DFT results

We ran optB88-vdW on NaFeSn<sub>2</sub>O<sub>6</sub> (space group C2/c) (remark: not the ground state) and found that its largest spin moment on one atom is 4.023 μB. We ran GFN1-xTB (tight binding) on Ga<sub>3</sub>P<sub>2</sub>As (space group I-4m2) and found that its volume is 23 Å³/atom. We ran GGA-PBE on Ba<sub>3</sub>Ti<sub>3</sub>O<sub>8</sub> (space group C2/m) (uniaxially strained by +1% along [100]) and found that its density of states within about 0.4 eV of the Fermi level is 0.307 states/eV per atom, its spin polarisation near the Fermi level is 44.70 %, its largest spin moment on one atom is 0.501 μB, its energy relative to the unstrained cell is 0.801 meV/atom and its uniaxial stress, positive in tension is 1.796 GPa. When Li2NaBi (space group Fm-3m) is calculated with PET-OMat-S (machine-learned potential), the volume is 22 Å³/atom. When Mo<sub>5</sub>Ag (space group P2/m) is calculated with EAM (force field), the bulk modulus is 206 GPa. We ran r²SCAN on SnPbHf<sub>2</sub>O<sub>6</sub> (space group Amm2) and found that its calculated band gap is 2.7 eV. We ran GGA-PBEsol on CoPt<sub>2</sub>NiSi<sub>4</sub> (space group Pm) (uniaxially strained by -1% along [001]) and found that its density of states within about 0.2 eV of the Fermi level is 0.255 states/eV per atom, its energy relative to the unstrained cell is 0.900 meV/atom and its uniaxial stress, positive in tension is -2.124 GPa. We ran LDA on VSnS<sub>3</sub>Se (space group P2<sub>1</sub>/m) (uniaxially strained by +1.5% along [001]) and found that its density of states within about 0.4 eV of the Fermi level is 0.595 states/eV per atom, its spin polarisation near the Fermi level is 39.12 % and its largest spin moment on one atom is 0.931 μB. When Pb<sub>3</sub>S<sub>2</sub>Se (space group Immm) (uniaxially strained by +0.75% along [100]) is calculated with optB88-vdW, the lowest optical phonon at the zone centre (negative if imaginary) is -25.70 cm⁻¹. When EuTiO<sub>2</sub>S (space group P4/mmm) is calculated with GGA-PBEsol, the magnetic moment is 1.4 μB/atom. When ordered Hf<sub>0.5</sub>Zr<sub>0.5</sub>O<sub>2</sub> (space group Cmmm) is calculated with GGA-PBE, the energy relative to the C2/m structure is -40.19 meV/atom. We ran PBE+D3 on ordered In<sub>0.8</sub>Al<sub>0.2</sub>N (space group C2/m) ((001)-plane biaxial strain: -2%) and found that its hole mass (harmonic mean over directions) is 0.496 m_e. When TaLiS<sub>2</sub> (space group P6<sub>3</sub>/mmc) is calculated with r²SCAN, the density is 5.592 g/cm³, the mean distance to the nearest neighbour is 2.310 Å, the lattice constant a is 3.373 Å, the lattice constant c is 15.19 Å and the mean distance from the Li site to its 2 nearest neighbours is 2.251 Å. When ordered Hf<sub>0.75</sub>Zr<sub>0.25</sub>O<sub>2</sub> (space group Amm2) (uniaxially strained by +2% along [001]) is calculated with GGA-PBEsol, the volume is 11 Å³/atom. We ran r²SCAN+rVV10 on TiCrO2Cl2 (space group Pmm2) (remark: doubtful: it includes the strain energy of another functional's geometry) and found that its formation energy is -2.3 eV/atom. We ran GGA-PBE on TiPd<sub>5</sub> (space group F-43m) (lattice fixed to that of ZrPd<sub>5</sub>) and found that its density of states within about 0.2 eV of the Fermi level is 0.819 states/eV per atom. We ran MACE-MPA-0 (machine-learned potential) on TaMnB<sub>2</sub> (space group Amm2) ((010)-plane biaxial strain: -0.75%) and found that its volume is 10 Å³/atom. When wurtzite MgTe (space group P6<sub>3</sub>mc) is calculated with LDA, the calculated smallest direct gap is 2.133 eV. In the lab, it shows a band gap of 3.49 eV (β, wurtzite, direct). When GeSiSb2 (space group R3m) is calculated with rev-vdW-DF2, the volume is 33 Å³/atom. We ran GGA-PBEsol on V<sub>2</sub>CO (space group R-3m) (at 6 GPa) and found that its volume is 9 Å³/atom. When MoNb<sub>2</sub>CN<sub>2</sub> (space group P3m1) is calculated with r²SCAN, the formation energy is -0.7 eV/atom. When BaReO<sub>3</sub> (space group P6<sub>3</sub>mc) is calculated with GGA-PBE, the density of states within about 0.2 eV of the Fermi level is 0.474 states/eV per atom. We ran AM05 on vacancy-ordered double perovskite Cs<sub>2</sub>MoCl<sub>6</sub> and found that its volume is 32 Å³/atom. Measurements on Cs2MoCl6 (Fm-3m) find a volume of 29.58 Å³/atom (293 K, diffraction). When Ba3Cu3SiGe2 (space group R32) is calculated with GGA-PBE, the volume is 26 Å³/atom. We ran r²SCAN on Ba<sub>2</sub>BiTaO<sub>6</sub> (space group R-3) ((0001)-plane biaxial strain: +0.8%) and found that its electron effective mass is 0.52 m_e. We ran PET-OMAD-S (machine-learned potential) on GeSi<sub>5</sub> (space group C2/m) (uniaxially strained by +1% along [010]) and found that its volume is 21 Å³/atom. We ran rVV10 on Nb2Si4C5 (space group R-3m) and found that its density is 4.655 g/cm³, its mean distance to the nearest neighbour is 1.975 Å, its lattice constant a is 3.106 Å, its lattice constant c is 45.88 Å and its mean distance from the Nb site to its 3 nearest neighbours is 2.155 Å. We ran LDA on SnTe<sub>2</sub> (space group P-3m1) and found that its density of states within about 0.2 eV of the Fermi level is 0.520 states/eV per atom and its mean Fermi velocity is 9.801 10⁵ m/s. When Ag<sub>2</sub>FeAs<sub>2</sub>O<sub>7</sub> (space group Imma) is calculated with PBE+U, the volume is 16 Å³/atom. We ran GLLB-SC on Sr6CN2Te (space group P4/mmm) (at 4 GPa) and found that its calculated smallest direct gap is 1.236 eV. We ran PET-OMat-S (machine-learned potential) on ScVC2 (space group R-3m) (+2.4% biaxial strain in the (10-10) plane) and found that its energy relative to the unstrained cell is 16.38 meV/atom and its mean in-plane stress, positive in tension is 10.03 GPa. When Pb<sub>5</sub>GeSi<sub>2</sub> (space group Cm) is calculated with r²SCAN, the density is 7.273 g/cm³, the mean distance to the nearest neighbour is 2.734 Å, the lattice constant a is 15.18 Å, the lattice constant b is 4.489 Å, the lattice constant c is 7.913 Å and the β of the conventional cell is 99.44 °.